Calculated properties

At the DFT (PBEsol) level, Ba₂TiSnO₆ in P4/mmm (+3% uniaxial strain along [100], other dimensions held) shows a calculated smallest valence-to-conduction band gap at the same k-point of 2.578 eV. According to B3LYP, cubic Ag₂O (-1.6% biaxial strain in the (001) plane) has a calculated smallest valence-to-conduction band gap at the same k-point of 1.537 eV. When unstrained Ag2O (Pn-3m) is measured, the band gap is 1.2 eV (approximate value). At the HSE06@PBE level, Li₆S₂HI in C2 (+3% biaxial strain in the (001) plane) shows a calculated smallest valence-to-conduction band gap at the same k-point of 4.691 eV. At the DFT-LDA level, Mg₄SnO₅ in R3̄m shows a calculated smallest valence-to-conduction band gap at the same k-point of 1.347 eV. According to HSE03, Sc4BN5 in C2/m has a calculated smallest valence-to-conduction band gap at the same k-point of 1.766 eV. According to HSE06@PBE, Na₃PS₄ in P4̄2₁c (at 1.5 GPa) has a calculated smallest valence-to-conduction band gap at the same k-point of 3.138 eV. Measurements on Na3PS4 (P-421c) at ambient pressure find a band gap of 4.05 eV (powder, UV-vis diffuse reflectance). According to HSE06@PBE, AlBN₂ in P6̄m2 (at 2 GPa) has a calculated smallest valence-to-conduction band gap at the same k-point of 3.623 eV. According to DFT-LDA, ordered PbZr₀.₅Ti₀.₅O₃ in Pmm2 (+1% biaxial strain in the (010) plane) has a calculated smallest valence-to-conduction band gap at the same k-point of 2.188 eV. At the revTPSS level, YAlSi2O7 in C2/m (on the lattice of YScSi2O7) shows a calculated smallest valence-to-conduction band gap at the same k-point of 4.276 eV. According to HSE06@PBE, zinc-blende Si₀.₅Ge₀.₅ in F4̄3m has a calculated smallest valence-to-conduction band gap at the same k-point of 2.469 eV. According to revPBE+D3(BJ), CaAl₂SnO₆ in R32 (at 15 GPa) has a calculated smallest valence-to-conduction band gap at the same k-point of 1.531 eV. According to GLLB-SC, Sc₂GeSb₂Se₇ in P3̄m1 (-0.75% biaxial strain in the (0001) plane) has a calculated smallest valence-to-conduction band gap at the same k-point of 0.788 eV. According to GW (G0W0@PBE), TiSnS₄ in P3m1 (-2% biaxial strain in the (0001) plane) has a calculated smallest valence-to-conduction band gap at the same k-point of 1.528 eV. According to DFT (PBEsol), CdZnIn4O8 in F-43m has a calculated smallest valence-to-conduction band gap at the same k-point of 1.065 eV. According to HSE06 hybrid DFT, Pb2ScTaS6 in C2/m (+1% uniaxial strain along [100]) has a calculated smallest valence-to-conduction band gap at the same k-point of 1.359 eV. At the DFT-LDA level, WSeTe in P3m1 shows a calculated smallest valence-to-conduction band gap at the same k-point of 0.347 eV. At the HSE06 hybrid DFT level, SrScGeH in P3m1 (on the lattice of SrAlGeH) shows a calculated smallest valence-to-conduction band gap at the same k-point of 1.884 eV. According to DFT (PBE), ordered Sc₀.₅Ga₀.₅N in P3̄m1 has a calculated smallest valence-to-conduction band gap at the same k-point of 0.995 eV. According to r²SCAN+D3(BJ), Li4TaBiNb2O12 in R3 (+3% uniaxial strain along [0001]) has a calculated smallest valence-to-conduction band gap at the same k-point of 2.479 eV. According to r2SCAN meta-GGA, AlB4N4P in Cm has a calculated smallest valence-to-conduction band gap at the same k-point of 1.560 eV. At the HSE06 hybrid DFT level, a nanosheet of SnO shows a calculated smallest valence-to-conduction band gap at the same k-point of 3.074 eV. At the HSE06 hybrid DFT level, antiperovskite Sr₃PbO (remark: doubtful: the gap is so narrow that the bands may be crossed or inverted) shows a calculated smallest valence-to-conduction band gap at the same k-point of 0.121 eV. At the DFT (PBEsol) level, ordered MgIn₀.₅Ga₁.₅O₄ in R3̄m (+1.6% biaxial strain in the (0001) plane, other dimensions held) shows a calculated smallest valence-to-conduction band gap at the same k-point of 2.449 eV. At the SCAN level, MgPbO2 in P4mm (on the lattice of MgSnO2) shows a calculated smallest valence-to-conduction band gap at the same k-point of 2.167 eV. At the DFT (PBE) level, In5AlP6 in P3m1 shows a calculated smallest valence-to-conduction band gap at the same k-point of 0.767 eV. According to HSE06@PBE, MgZnSnO₄ in Imma (+2.4% biaxial strain in the (001) plane) has a calculated smallest valence-to-conduction band gap at the same k-point of 2.675 eV. At the mBJ level, Ta₂O₅ in I4/mmm shows a calculated smallest valence-to-conduction band gap at the same k-point of 3.179 eV. In the lab, Ta2O5 (Amm2) shows a band gap of 4.0 eV (powder, diffuse reflectance). According to DFT (PBE), rhombohedral PbZrO₃ in R3m has a calculated smallest valence-to-conduction band gap at the same k-point of 3.104 eV. According to PBE0@PBE, cubic Cs₃AlF₆ in Fm3̄m (+1% uniaxial strain along [110], other dimensions held) has a calculated smallest valence-to-conduction band gap at the same k-point of 9.531 eV. According to HSE06@PBE, Li2GaAlO4 in C2221 (+2% biaxial strain in the (001) plane) has a calculated smallest valence-to-conduction band gap at the same k-point of 5.388 eV. According to rev-vdW-DF2, YGe₂SbTe₅ in P3m1 has a calculated smallest valence-to-conduction band gap at the same k-point of 0.549 eV. According to GW (G0W0@PBE), HfGeO₄ in P4̄m2 has a calculated smallest valence-to-conduction band gap at the same k-point of 1.990 eV.